First-principles data

AlInB₂N₄ (R3m) by PET-OMAD-S (machine-learned potential) -> E_f -0.49 eV per atom
SnTiPb₂O₆ (P4mm) by GGA-PBEsol -> average volume per atom 13.0 Å³/atom
Cs4BiTaCl12 (R-3m) by MACE-MPA-0 (machine-learned potential) (remark: doubtful: it relaxed to a cell whose proportions differ from the given one's by over 8%) -> E_f -1.74 eV per atom
VTiS₄ (P-3m1), using the TiSnS₄ cell parameters by PBE+D3(BJ) -> max. atomic spin moment m_s 1.170 Bohr magnetons
NbPb₂ScO₆ (Pmm2) by MS2 (remark: doubtful) -> conduction-band effective mass 0.95 mₑ
TaYO₄ (Pmn2₁) by GGA-PBEsol -> Hill shear modulus 18.16 GPa, Hill-averaged Young's modulus 51.47 GPa, Hill-averaged Poisson ratio 0.417, longitudinal sound velocity v_l (polycrystalline) 5.480 km s⁻¹, polycrystalline shear wave velocity 2.065 km s⁻¹ [experiment: TaYO4 (P2/c): Young's modulus = 182 GPa (film, nanoindentation)]
CoNi4Cu5 (P-6m2), -1.5% biaxial strain in the (0001) plane by PET-MAD-S 1.6 (machine-learned potential) -> strain-induced change in total energy 6.592 meV atom⁻¹, average in-plane stress (tensile positive) -6.751 GPa
Ta₂Co (Fm-3m) by GGA-PBEsol -> ρ 13.76 g/cm3, average nearest-neighbor distance ⟨d_NN⟩ 2.545 angstrom, lattice constant a 5.878 angstrom, average distance from the Ta site to its 4 nearest neighbors 2.545 angstrom
Si₂CGe (R3m) by PBE+D3 -> theoretical bandgap energy 0.00 eV
cochromite (Cr₂CoO₄) by LDA -> net magnetization 0.42 μ_B/atom [experiment: saturation moment per atom = 0.0257 μB (spinel, 0 K)]
CSiO₄ (P6₃) by GGA-PBEsol -> direction-averaged hole mass m_h (harmonic mean) 1.553 mₑ
bcc Mo by GGA-PBEsol -> density of states at the Fermi level 0.607 states/eV per atom, average Fermi velocity 7.992 10⁵ m/s
Co₃Ir (Cmmm) by LDA (remark: doubtful: it includes the strain energy of another functional's geometry) -> E_f 0.10 eV per atom
beta-Si3N4 (P63/m), +1.5% biaxial strain in the (11-20) plane by MACE-MPA-0 (machine-learned potential) -> average volume per atom 10.8 Å³/atom [experiment: unstrained Si3N4 (P63/m): volume = 10.39 Å³/atom (200 K, diffraction)]
ReSSe (P-3m1) by PBE+D3(BJ) -> density of states N(E) averaged over approximately E_F ± 0.2 eV 0.631 states/eV per atom, Hill shear modulus 30.49 GPa, Hill-averaged Young's modulus 77.22 GPa, elastic constant C11 125.5 GPa, elastic constant C12 4.47 GPa, elastic constant C13 40.92 GPa
TiMnCl₆, free-standing 2D crystal, ε_biax = +1.2% in plane by CHGNet 0.3.0 (machine-learned potential) -> strain-induced change in total energy 1.190 meV atom⁻¹, average in-plane stress (tensile positive) 0.319 N/m
Al₂Ga₃ScN₆ (P3m1), under an applied pressure of 8 GPa by GGA-PBEsol -> average volume per atom 11.1 Å³/atom
SrLa2TiO6 (R32) by AM05 -> conduction-band effective mass 1.04 mₑ
Co₂MoB₄ (Immm), (010) in-plane biaxial strain of -1.5% by PET-MAD-S 1.6 (machine-learned potential) -> average volume per atom 7.9 Å³/atom [experiment: unstrained Co2MoB4 (Immm): volume = 8.34 Å³/atom (diffraction)]
AgAu (P-6m2) by MS2 -> average Fermi velocity 12.45 10⁵ m/s
B1 SrTe, (111) in-plane biaxial strain of -3.6% by PBE0 -> theoretical bandgap energy 2.77 eV [experiment: unstrained SrTe (Fm-3m): smallest direct gap = 3.6 eV (optical spectroscopy)]
PbHgRh₂Li₄ (R3m) by MACE-MPA-0 (machine-learned potential) -> Hill shear modulus 17.08 GPa, Hill-averaged Young's modulus 47.19 GPa, elastic constant C11 108.8 GPa, elastic constant C12 50.37 GPa, elastic constant C13 39.26 GPa, elastic constant C33 121.8 GPa
Cd₄SSe₂Te (P3m1), (0001)-plane biaxial strain: +2%, cell clamped out of plane by Stillinger-Weber (force field) -> strain-induced change in total energy 8.463 meV atom⁻¹, average in-plane stress (tensile positive) 2.301 GPa
Na₂SO₄-V, (001) in-plane biaxial strain of +3% by WC -> strain-induced change in total energy 6.045 meV atom⁻¹, average in-plane stress (tensile positive) 2.309 GPa